DFT results

1. Li2SnO2 (P-3m1): CHGNet 0.3.0 (machine-learned potential) (remark: without LO-TO splitting) highest zone-center phonon 517 cm⁻¹
2. Be<sub>3</sub>CS (P3m1, No. 156): PBE+D3(BJ) (remark: doubtful) hole mass (harmonic mean over directions) 0.709 m_e
3. CdI2-type FeI<sub>2</sub>: PBEsol density of states within about 0.4 eV of the Fermi level 1.040 states/eV per atom, largest spin moment on one atom 3.271 μB; vs expt.: ordered moment = 3.7 μB (for Fe)
4. SnSi<sub>2</sub>O<sub>6</sub> (C2, No. 5): MACE-MPA-0+D3(BJ) (machine-learned potential) volume 14.1 Å³ per atom
5. ordered W<sub>0.5</sub>Mo<sub>0.5</sub>N (P3m1, No. 156), +3% (10-10) biaxial strain: PBE volume 12.2 Å³ per atom
6. BiFeO3 (P4mm), on the lattice of BiRuO3: PW91 magnetic moment 0.75 μB per atom; vs expt.: BiFeO3 (perovskite): saturation moment per atom = 0.01 μB (in a saturating field, 5 K, weak ferromagnetism of canted antiferromagnet, epitaxial film, SQUID magnetometry)
7. YMnSe<sub>3</sub> (P6<sub>3</sub>/mmc, No. 194): PBEsol magnetic moment 0.80 μB per atom
8. Hf<sub>2</sub>ZrSSe<sub>5</sub> (P3m1, No. 156), +0.5% (0001) biaxial strain: PBE+D3(BJ) calculated band gap 0.30 eV
9. WMo<sub>3</sub>Se<sub>2</sub>Te<sub>6</sub> (Pm, No. 6), +1% equibiaxial strain in (001), other strain components zero: rev-vdW-DF2 mean distance to the nearest neighbour 2.646 Å, shortest distance from Se to its first shell of neighbours 2.548 Å, longest distance from Se to its first shell of neighbours 2.571 Å
10. ordered GaP<sub>0.6</sub>As<sub>0.4</sub> (R3m, No. 160): PBEsol volume 21.1 Å³ per atom
11. MoCo<sub>2</sub>B<sub>4</sub> (Immm, No. 71), +1.5% (010) biaxial strain: AM05 density of states within about 0.2 eV of the Fermi level 0.267 states/eV per atom, energy relative to the unstrained cell 6.987 meV/atom, mean in-plane stress, positive in tension 9.288 GPa
12. Ta<sub>6</sub>GaPb (Pm-3, No. 200), constrained to the V<sub>6</sub>GaPb lattice: PBE mean distance to the nearest neighbour 2.497 Å, mean distance from the Ta site to its first shell of neighbours 2.413 Å